{"formula": "K2HgTe2", "sg": "C2/m", "case": "(010) surface, 3.5 Å film", "xc": "DFT-r2SCAN", "ionization energy [eV]": 4.66}
{"formula": "Sb2SeTe2", "sg": "P2_1/m", "case": "two-dimensional crystal, 3-layer-thick film", "experiment": "bulk Sb2SeTe2 (R-3m): band gap = 0.34 eV (296 K, optical transmission)", "xc": "HSE06+D3", "theoretical band gap [eV]": 0.71}
{"formula": "IrTi3Zr2", "sg": "R-3m", "case": "tantalum dopant on a zirconium site, substituted fraction x = 1/8", "xc": "SG4", "density of states within about 0.4 eV of the Fermi level [states/eV per atom]": 1.091}
{"formula": "Cu5Mg", "sg": "C2/m", "xc": "MS0", "density of states within about 0.2 eV of the Fermi level [states/eV per atom]": 0.311}